Calculations on MgY2HfO6 (R-3, no. 148) with DFT-r2SCAN yield a volume of 12.5 Å³ per atom.
With DFT (LDA), we obtain for Cd3SnSe4 (I-42m, no. 121) (uniaxial strain ∥ [100]: +1%) a volume of 29.2 Å³ per atom.
Calculations on HfOHI (R-3m, no. 166) with HSE06+D3(BJ) yield a volume of 14.9 Å³ per atom.
Experimentally, unstrained CuCNS (Pbca) has a volume of 16.53 Å³/atom (diffraction). Calculations on CuCNS (P63mc, no. 186) (-0.5% equibiaxial strain in (10-10)) with MACE-MPA-0 (machine-learned potential) yield a volume of 17.9 Å³ per atom.
With DFT-r2SCAN, we obtain for SnGe2 (I41/amd) a volume of 26.8 Å³ per atom.
In the lab, SrAgBi (P63/mmc) shows a volume of 29.10 Å³/atom (diffraction). Calculations on SrAgBi (P63/mmc, no. 194) with DFT (LDA) yield a volume of 27.8 Å³ per atom.
With rev-vdW-DF2, we obtain for Ti4AgAl3 (Pmmm, no. 47) a volume of 16.2 Å³ per atom.
With DFT-HSE06, we obtain for Li3EuBi2S6 (C2/m, no. 12) a volume of 21.3 Å³ per atom.
Calculations on SnPbCl4 (P-1) with DFT-r2SCAN yield a volume of 30.0 Å³ per atom.
With DFT-HSE06, we obtain for MoRhNi (P63/mmc, no. 194) (remark: doubtful) a volume of 13.2 Å³ per atom.
Calculations on HfTeCl2 (R3m) with PBEsol+D3(BJ)+SOC yield a volume of 21.0 Å³ per atom.
With DFT-HSE06, we obtain for AuIn2SnBi (P3m1) a volume of 27.3 Å³ per atom.
With optB86b-vdW, we obtain for PdZn3 (P63/mmc, no. 194) a volume of 14.1 Å³ per atom.
Calculations on BaSrSe2O6 (R-3, no. 148) with MACE-MPA-0+D3(BJ) (machine-learned potential) yield a volume of 18.2 Å³ per atom.
With DFT-r2SCAN, we obtain for Ga2AlBP4 (R3m, no. 160) a volume of 18.2 Å³ per atom.
Calculations on RuNiP (F-43m) with BEEF-vdW yield a volume of 13.1 Å³ per atom.